DFT results

We ran DFT-r2SCAN on CSi5 (space group C2/m) and found that its volume per atom is 16.5 Å3/atom. We ran DFT-PBEsol on ZrNb2CN2 (space group I4/mmm) and found that its in-plane ρ_0 × λ (⊥ c) is 5.928 10⁻¹⁶ Ω m², its c-axis resistivity–mean free path product is 13.81 10⁻¹⁶ Ω m², its Poisson's ratio (Voigt–Reuss–Hill average) is 0.267, its longitudinal acoustic velocity (polycrystalline average) is 8.062 km s⁻¹, its polycrystalline shear wave velocity is 4.549 km s⁻¹ and its elastic Debye temperature θ_D is 673.9 K. We ran DFT-HSE06 on CaLa2Hg3 (space group P4/mmm) and found that its volume per atom is 29.3 Å3/atom. When Cu2FeI4 (space group I-42m) is calculated with DFT (LDA), the magnetic moment is 0.00 μB per atom. We ran DFT-r2SCAN on GaAl2As3 (space group I-4m2) (-1% uniaxial strain along [001]) and found that its unit-cell parameter a is 4.027 angstrom, its lattice parameter c is 16.84 angstrom, its D_calc is 4.239 g/cm^3, its ⟨d_NN⟩ is 2.452 angstrom, its shortest Ga nearest-neighbour distance is 2.457 angstrom and its largest Ga–ligand distance in the first coordination shell is 2.457 angstrom. When Ti3Mo2Al (space group P4/mmm) is calculated with DFT (LDA), the volume per atom is 15.2 Å3/atom. We ran DFT-r2SCAN on Ca4BiTe2Br (space group I4/mmm) and found that its directional harmonic mean hole mass ⟨1/m_h*⟩⁻¹ is 0.506 m_e. Experimentally, Fe3Sn (P63/mmc) has an ordered moment of 2.27 μB (D0_19, for Fe, 77 K). When D019 Fe3Sn (space group P6_3/mmc) is calculated with DFT-r2SCAN, the density of electronic states g(E) within roughly 0.2 eV on either side of the Fermi level is 0.532 states/eV per atom, the spin polarization around the Fermi energy is -31.58 % and the maximum site-projected spin moment is 2.795 Bohr magnetons. We ran DFT-PBEsol on ordered SrZn0.5Cd1.5GeSi (space group C2) and found that its volume per atom is 21.7 Å3/atom. We ran DFT-r2SCAN on Fe2Co3Mn (space group P4mm) (remark: without LO-TO splitting) and found that its highest-frequency Γ mode without LO–TO splitting is 296 cm⁻¹. When WRu3Cu2 (space group P4/mmm) is calculated with r2SCAN+SOC, the volume per atom is 13.4 Å3/atom. We ran WC on IrPt2Al2 (space group P-3m1) (at 10 GPa) and found that its density of electronic states g(E) within roughly 0.2 eV on either side of the Fermi level is 0.228 states/eV per atom. When YMoSi (space group P4/nmm) is calculated with SevenNet-l3i5 (machine-learned potential), the E_f is -0.66 eV/atom. We ran HISS on Pt2P3N (space group P21) and found that its theoretical energy band gap is 1.20 eV. We ran r2SCAN+SOC on SnC5Si2 (space group I-4) (remark: doubtful: it includes the strain energy of another functional's geometry) and found that its E_f is 0.48 eV/atom. We ran MACE-MPA-0 (machine-learned potential) on ordered ZnTe0.5Se0.5 (space group Cm) (remark: doubtful: this method may have relaxed the cell to another structure than the given one) and found that its volume per atom is 31.0 Å3/atom. We ran AM05 on Zr3Al3Si2C4 (space group P-3m1) and found that its volume per atom is 13.4 Å3/atom. When Cu2CdIn2Se3S2 (space group Cm) is calculated with DFT-r2SCAN, the D_calc is 5.342 g/cm^3, the ⟨d_NN⟩ is 2.407 angstrom, the unit-cell parameter a is 21.25 angstrom, the unit-cell edge length b is 4.077 angstrom, the lattice parameter c is 5.733 angstrom and the lattice parameter β (conventional cell) is 105.4 degrees. We ran HISS on Mg2InRu3Ir3Sn3 (space group Imm2) and found that its density of electronic states g(E) within roughly 0.4 eV on either side of the Fermi level is 0.150 states/eV per atom and its ΔE_mix vs. F-43m MgRuIrSn and F-43m InRuIrSn is -45.12 meV/atom. We ran LAK on In2Ga2BSb5 (space group I-4m2) and found that its density of electronic states g(E) within roughly 0.2 eV on either side of the Fermi level is 0.030 states/eV per atom. We ran r2SCAN+rVV10 on Pb6S5Te (space group C2/m) and found that its E_f is -0.67 eV/atom. We ran CAM-B3LYP on CdHg5S2Se4 (space group P1) (+0.5% biaxial strain in the (001) plane) and found that its theoretical energy band gap is 2.46 eV. When Ra2LaMoO6 (space group Fm-3m) (-1.5% biaxial strain in the (001) plane) is calculated with DFT-r2SCAN (remark: without LO-TO splitting), the highest-frequency Γ mode without LO–TO splitting is 779 cm⁻¹. When RbNa2As (space group R-3m) is calculated with SevenNet-0 (machine-learned potential) (remark: doubtful: it relaxed to a cell whose proportions differ from the given one's by over 8%), the single-crystal elastic constant C44 is 4.92 GPa, the Poisson's ratio (Voigt–Reuss–Hill average) is 0.245, the longitudinal acoustic velocity (polycrystalline average) is 3.205 km s⁻¹, the polycrystalline shear wave velocity is 1.864 km s⁻¹ and the elastic Debye temperature θ_D is 191.7 K. We ran HSE06+BSE on AgZnAsS4 (space group I-4) and found that its lowest direct exciton binding energy is 0.375 eV and its lowest bright exciton energy is 2.559 eV. In experiments on unstrained SnSb2Te4 (R-3m), the volume is 31.94 Å³/atom (diffraction). When SnSb2Te4 (space group R-3m) (-1.5% uniaxial strain along [1-100]) is calculated with rVV10, the volume per atom is 33.9 Å3/atom. Experiment gives ThNF (R-3m) a band gap of 3.0 eV (approximate experimental value). When thorium nitride fluoride (space group R-3m) is calculated with DFT-HSE06, the theoretical energy band gap is 3.27 eV. We ran rev-vdW-DF2 on InGaSSe (space group P3m1) (+0.75% biaxial strain in the (0001) plane) and found that its strain energy per atom is 0.612 meV/atom and its mean in-plane stress σ_∥ (positive = tensile) is 0.602 GPa. We ran DFT-r2SCAN on ordered YSi0.25Ge0.75 (space group Cm) and found that its E_f is -0.97 eV/atom. We ran B1WC on Pb3GeSn2S2Se4 (space group Amm2) and found that its theoretical energy band gap is 0.71 eV. When LiScAgAl (space group F-43m) is calculated with HSE12s, the volume per atom is 17.0 Å3/atom. We ran PET-OMAD-S+D3(BJ) (machine-learned potential) on MgZn2Te3 (space group P31m) and found that its E_f is -0.44 eV/atom.